With r2SCAN meta-GGA, we obtain for tetragonal NiCoFe2 (P4/mmm) ((001) biaxial strain, ε = +0.5%) a calculated bandgap of 0.00 eV.
With GGA-PBE, we obtain for zinc-blende GaP (F-43m) a calculated bandgap of 1.59 eV. In the lab, it shows a band gap of 2.3 eV (p-type).
With HSE06@PBE, we obtain for monoclinic Na2PNO6 (Pm) a calculated bandgap of 5.20 eV.
With r2SCAN meta-GGA, we obtain for tetragonal PdCoRuSi6 (I4mm) a calculated bandgap of 0.00 eV.
Calculations on rhombohedral Zr2S3Se (R3m) (fixed Mo2S3Se cell) with r2SCAN meta-GGA yield a calculated bandgap of 0.00 eV.
Calculations on monoclinic GaInP2 (Cm) with HSE06@PBE yield a calculated bandgap of 1.48 eV. Experimentally, GaInP2 (alloy, F-43m) has a band gap of 1.9 eV (295 K).
Calculations on ZrS2 (P-3m1) (-1% biaxial strain in the (0001) plane) with GW (G₀W₀@PBEsol) (remark: doubtful: the step to a band edge, which was taken from another method's bands, may not hold here) yield a calculated bandgap of 1.39 eV. In the lab, unstrained ZrS2 (P-3m1) shows a band gap of 1.82 eV.
With r2SCAN meta-GGA, we obtain for monoclinic In2Al2As3Bi (Pm) a calculated bandgap of 0.31 eV.
With PBE0@PBE, we obtain for Hf3N2O3 (Cmcm) (at 8 GPa) a calculated bandgap of 5.42 eV.
With r2SCAN meta-GGA, we obtain for HfTiO4 (Pc) (+1.5% uniaxial strain along [001]) a calculated bandgap of 3.56 eV. Experiment gives HfTiO4 (orthorhombic, Pbcn) an optical gap of 3.42 eV (nanostructure, nanocrystalline sputtered film, allowed indirect transition, optical transmission).
Calculations on Ti4CP2 (P-62m) with SCAN yield a calculated bandgap of 0.00 eV.
Calculations on LiAg7O4 (C2/m) (+1.5% biaxial strain in the (100) plane) with PBE0@PBE yield a calculated bandgap of 2.02 eV.
With GGA-PBE, we obtain for Zr2CN (P4/mmm) (+3% uniaxial strain along [001], other dimensions held) a calculated bandgap of 0.00 eV.
Calculations on ZrWAg2S4 (P3m1) with PBE+D3(BJ) yield a calculated bandgap of 0.00 eV.
With HSE06@PBE, we obtain for hexagonal Ga2SeS (P-6m2) ([1-100] axis strained uniaxially by -2%) a calculated bandgap of 1.91 eV.
Calculations on rhombohedral CoRu4 (R-3m) ((0001) biaxial strain, ε = +2.4%) with GGA-PBE yield a calculated bandgap of 0.00 eV.
Calculations on tetragonal Hf2SnBaO6 (P4/mmm) with HSE06@PBE yield a calculated bandgap of 4.33 eV.
Calculations on an isolated sheet of W3S5Se (uniaxially strained by +0.75% along a shortest lattice vector) with HSE06@PBE yield a calculated bandgap of 2.29 eV.
Calculations on orthorhombic ZrHf3O8 (Amm2) ((001) biaxial strain, ε = +1.5%) with GLLB-SC (remark: doubtful: the result may have an error that comes from the set-up or the analysis) yield a calculated bandgap of 7.14 eV.
With HSE06@PBE, we obtain for monoclinic SnSiGeO6 (P2) a calculated bandgap of 4.56 eV.
With AM05, we obtain for monoclinic CdAg2GeSe4 (C2) (remark: doubtful: so small a gap may close between the k-points) a calculated bandgap of 0.09 eV.
With r2SCAN meta-GGA, we obtain for half-Heusler ScNiSb (F-43m) a calculated bandgap of 0.35 eV. Measurements on ScNiSb (F-43m) find a band gap of 0.38 eV (Arrhenius fit of resistivity).
With PBE0, we obtain for cubic perovskite TiBaO3 a calculated bandgap of 3.92 eV. Measurements on it find a band gap of 3.41 eV (thermal gap from high-temperature equilibrium conductivity (above 600 C), conductivity minimum vs PO2).
Calculations on wurtzite H4NF ((0001) biaxial strain, ε = +1%) with GW (G₀W₀@PBE) yield a calculated bandgap of 9.67 eV.
With r2SCAN meta-GGA, we obtain for PbSi3 (P-4m2) a calculated bandgap of 0.00 eV.
With HSE06@PBE, we obtain for rhombohedral NbTaLi2O6 (R3) ((0001) biaxial strain, ε = -2%) a calculated bandgap of 5.52 eV.
Calculations on monoclinic Ga4CaO7 (C2/c) (+2% equibiaxial strain in (001), other strain components zero) with HSE06@PBE yield a calculated bandgap of 3.92 eV.
With HSE06@PBE, we obtain for hexagonal ZrSiC2 (P6_3mc) a calculated bandgap of 1.61 eV.
Calculations on tetragonal ZrHfO4 (P-4m2) with LAK yield a calculated bandgap of 4.96 eV.
With GGA-PBE, we obtain for an isolated sheet of Sb2S3 (biaxial in-plane strain ε = +2.4%) a calculated bandgap of 1.13 eV.
With HSE06@PBE, we obtain for orthorhombic LiAsWO6 (Imma) a calculated bandgap of 4.16 eV.
With LDA+U, we obtain for trigonal Sn2MgO3 (P3m1) a calculated bandgap of 0.23 eV.